Calculated properties

Compound; Space group; Method; Result; lab value
tetragonal GdAg2; I4/mmm; optB86b-vdW; "lattice constant a 3.731 Å; lattice constant c 9.294 Å"; a = 3.728, c = 9.296 Å (MoSi2 type, X-ray diffraction)
kesterite-type Cu2ZnGeSe4; -; r2SCANh; "lattice constant a 5.598 Å; lattice constant c 11.093 Å"; a = 5.609, c = 11.043 Å (295 K, neutron powder Rietveld refinement)
cubic BAs; F-43m; SCAN; lattice constant a 4.775 Å; a = 4.778 Å (zinc blende)
monoclinic Li2CO3; -; vdW-DF-cx; "lattice constant a 8.409 Å; lattice constant b 5.027 Å; lattice constant c 6.188 Å; angle β between lattice vectors a and c 114.52 degrees"; a = 8.361, b = 4.977, c = 6.196 Å (298 K, neutron powder diffraction, on the paper's own axes)
cubic NH4Cl; P-43m; RPBE; lattice constant a 4.013 Å; -
hydrophilite (CaCl2); -; revPBE+D3; "lattice constant a 6.118 Å; lattice constant b 6.454 Å; lattice constant c 4.144 Å"; a = 6.24, c = 4.2 Å (on the paper's own axes)
LaRhO3; Pnma; HSE; "lattice constant a 5.712 Å; lattice constant b 7.870 Å; lattice constant c 5.498 Å"; a = 5.7, b = 7.897, c = 5.524 Å (294 K, diffraction, on the paper's own axes)
BaSn5; P6/mmm; rev-vdW-DF2; "lattice constant a 5.424 Å; lattice constant c 7.086 Å"; a = 5.368, c = 7.097 Å (hexagonal, AlB2-derived variant, 300 K, powder x-ray diffraction with Si internal standard)
La2Zr2O7 pyrochlore; -; B3LYP; lattice constant a 10.887 Å; a = 10.774 Å (pyrochlore, powder XRD)
β-PbO2; P42/mnm; PBE0; "lattice constant a 4.973 Å; lattice constant c 3.358 Å"; a = 4.945 Å (β, rutile type)
Ba2ZnV2O8; P21/c; GGA-PBEsol; "lattice constant a 7.862 Å; lattice constant b 16.034 Å; lattice constant c 6.137 Å"; -
monoclinic Bi2Hg3S2Cl8; C2/m; revTPSS; "lattice constant a 13.093 Å; lattice constant b 7.522 Å; lattice constant c 9.440 Å; angle β between lattice vectors a and c 117.52 degrees"; a = 12.938, b = 7.383, c = 9.261 Å (on the paper's own axes)
SmRh2; Fd-3m; r2SCAN-L; lattice constant a 7.606 Å; a = 7.492 Å (MgCu2 type, Rh-rich)
spinel Na2MoO4; -; GGA-PBEsol; lattice constant a 9.095 Å; a = 9.109 Å (298 K, diffraction)
spinel Yb2CdS4; -; RPBE; lattice constant a 11.353 Å; a = 11.068 Å (spinel)
beta-GaS; P63/mmc; PBE0; "lattice constant a 3.596 Å; lattice constant c 17.323 Å"; a = 3.587, c = 15.492 Å (quoted experimental value)